Crystal; Space group; Theory; Bulk modulus B_0 [GPa]; experiment
trigonal InAlBAs3; P3m1, #156; DFT-LDA; 76; -
antifluorite Mg2Sn; -; GGA-PBEsol; 44; bulk modulus = 41.3 GPa (single crystal, from measured single-crystal elastic constants)
tetragonal Ni5SbTe2; I4/mmm, #139; rVV10; 50; -
orthorhombic Sc2CoNi5B4; Cmmm, #65; MACE-MPA-0 (machine-learned potential); 200; -